Crystal & Symmetry & Case & Theory & Remark & Result & expt. \\
\hline
Ge$_{3}$C & P3m1, no. 156 & at 8 GPa & MACE-MPA-0 (machine-learned potential) & - & cell volume per atom 15.8 Å³/atom & - \\
AlGaInN$_{3}$ & P3m1, no. 156 & - & r²SCAN+D3(BJ) & - & calculated bandgap 0.84 eV & - \\
ZnHgCdS$_{3}$ & P3m1, no. 156 & -1% biaxial strain in the (0001) plane & PET-MAD-S 1.6 (machine-learned potential) & without LO-TO splitting & highest optical phonon frequency at Γ 328 cm^-1 & - \\
Ca3HfTi2O9 & P-3m1 & - & mBJ & - & calculated minimum direct band gap 3.592 eV & - \\
CoK$_{2}$Se$_{2}$ & Ibam, no. 72 & spins ferromagnetic & RPBE & - & calculated bandgap 0.00 eV & - \\
copper(I) gallium oxide (CuGaO$_{2}$) & I4mm, no. 107 & at 4 GPa & r²SCAN+D3(BJ) & - & (V − V$_{0}$)/V$_{0}$ -4.513 % & - \\
B2 FeCo & Pm$\bar{3}$m, no. 221 & - & PBE & - & net magnetization 2.27 μB/atom & saturation moment per atom = 2.5 μB (0 K) \\
GeSi2O6 & C222 & - & PBE & doubtful & hole eff. mass (directional harmonic avg.) 2.829 m₀ & - \\
germanium (Ge) & I4/mmm, no. 139 & started as I4/mmm & r²SCAN & - & cell volume per atom 18.9 Å³/atom & Ge (Fd-3m): volume = 22.63 Å³/atom (diffraction) \\
dichromium tritelluride (Cr$_{2}$Te$_{3}$) & R$\bar{3}$, no. 148 & - & LDA & - & cell volume per atom 22.9 Å³/atom & Cr2Te3 (P-31c): volume = 24.27 Å³/atom (diffraction) \\
HfS2 & I-42d & - & revPBE & doubtful: it includes the strain energy of another functional's geometry & E − E_1T 280.5 meV atom⁻¹ & - \\
B20 CoSi & P213 & -4.5% uniaxial strain along [110] & PET-MAD-S 1.6 (machine-learned potential) & - & cell volume per atom 10.3 Å³/atom & - \\
SnCdO2 & Imma & - & rev-vdW-DF2 & - & ΔE$_{f}$ -1.14 eV per atom & - \\
GaScLa$_{2}$O$_{6}$ & P2$_{1}$/c, no. 14 & - & MACE-MPA-0 (machine-learned potential) & - & polycrystalline shear modulus in the Voigt-Reuss-Hill approximation 74.31 GPa; polycrystalline Young's modulus (Hill) 192.9 GPa & - \\
MoNbSi$_{4}$ & Cmmm, no. 65 & - & WC & - & cell volume per atom 14.0 Å³/atom & - \\
TiHfSr$_{2}$O$_{6}$ & Pmm2, no. 25 & -3% biaxial strain in the (001) plane & PBE & doubtful & hole eff. mass (directional harmonic avg.) 1.338 m₀ & - \\
NiCdTe$_{2}$ & Cm, no. 8 & - & PET-OMat-S (machine-learned potential) & - & ΔE$_{f}$ -0.15 eV per atom & - \\
marcasite-type iron diselenide & - & +3% uniaxial strain along [001] & HSE06 & doubtful & calculated bandgap 1.79 eV & unstrained FeSe2 (orthorhombic, Pnnm): band gap = 1.0 eV \\
Zn$_{17}$Lu$_{2}$ & R$\bar{3}$m, no. 166 & +2.4% biaxial strain in the (0001) plane, other dimensions held & PBEsol & - & average nearest-neighbor distance ⟨d$_{NN}$⟩ 2.594 Å; shortest center-to-vertex distance in the Zn coordination polyhedron 2.535 Å; first-shell Zn bond distance (max.) 3.158 Å & - \\
TaPbSbO$_{6}$ & F$\bar{4}$3m, no. 216 & - & PBEsol & - & ΔE$_{f}$ -1.97 eV per atom & - \\
CrMoC$_{2}$ & P$\bar{3}$m1, no. 164 & - & LAK & - & ΔE$_{f}$ 0.26 eV per atom & - \\
TiVCN & R3m, no. 160 & -1.2% uniaxial strain along [0001] & r²SCAN & - & near-Fermi-level density of states (DOS, window half-width ≈ 0.2 eV) 0.419 states/eV per atom; mean carrier speed at the Fermi energy 4.370 10⁵ m/s; E$_{strained}$ − E$_{unstrained}$ 2.222 meV atom⁻¹; uniaxial stress (tension positive) -6.084 GPa & - \\
zinc-blende copper monochloride & F$\bar{4}$3m, no. 216 & - & PBE & - & hole eff. mass (directional harmonic avg.) 0.797 m₀ & hole mass = 2 m_e (experimental value from a literature table) \\
ScAl3O6 & R3 & -0.5% biaxial strain in the (0001) plane & PBEsol & - & lattice parameter along the a axis 4.896 Å; lattice parameter c 13.27 Å; crystal density 4.013 g cm⁻³; average nearest-neighbor distance ⟨d$_{NN}$⟩ 1.882 Å; shortest center-to-vertex distance in the O coordination polyhedron 1.856 Å; first-shell O bond distance (max.) 2.198 Å & - \\
silicon(IV) oxide (SiO$_{2}$) & Ima2, no. 46 & - & PBEsol & - & cell volume per atom 18.2 Å³/atom & SiO2 (P3221): volume = 12.57 Å³/atom (diffraction) \\
CsMnP & P4/nmm & spins alternating (110) planes & LDA & - & near-Fermi-level density of states (DOS, window half-width ≈ 0.4 eV) 1.202 states/eV per atom; maximum local spin moment 1.154 μ_B & CsMnP (P4/nmm): ordered moment = 3.55 μB (for Mn, at 5 K, by neutron diffraction, on a powder) \\
ScInO$_{3}$ & R32, no. 155 & on the lattice of InGaO3 & PBE & - & average nearest-neighbor distance ⟨d$_{NN}$⟩ 2.061 Å; mean distance d$_{avg}$ of the 6 nearest atoms from the Sc site 2.097 Å & - \\
NbV$_{2}$TiO$_{8}$ & Pm, no. 6 & +1% biaxial strain in the (010) plane & PBEsol & - & near-Fermi-level density of states (DOS, window half-width ≈ 0.4 eV) 0.382 states/eV per atom; DOS spin polarization near E$_{F}$ 78.51 %; maximum local spin moment 1.284 μ_B; E$_{strained}$ − E$_{unstrained}$ 2.002 meV atom⁻¹; ⟨σ$_{∥}$⟩ (tension positive) 2.102 GPa & - \\
NiPdPtSi$_{6}$ & Imm2, no. 44 & - & WC & - & near-Fermi-level density of states (DOS, window half-width ≈ 0.2 eV) 0.290 states/eV per atom & - \\
YAgCs$_{2}$Cl$_{6}$ & Fm$\bar{3}$m, no. 225 & +4.5% uniaxial strain along [001] & PBEsol & - & crystal density 3.724 g cm⁻³; average nearest-neighbor distance ⟨d$_{NN}$⟩ 2.828 Å; shortest center-to-vertex distance in the Cl coordination polyhedron 2.603 Å; first-shell Cl bond distance (max.) 2.892 Å; mean transverse normal strain -1.164 % & - \\
Bi$_{3}$Sb$_{3}$Se$_{4}$S$_{2}$ & P3m1, no. 156 & at 4.5 GPa & rev-vdW-DF2 & - & cell volume per atom 25.7 Å³/atom & - \\
WSnO$_{5}$ & Pmc2$_{1}$, no. 26 & - & PBE+U & - & calculated bandgap 1.83 eV & - \\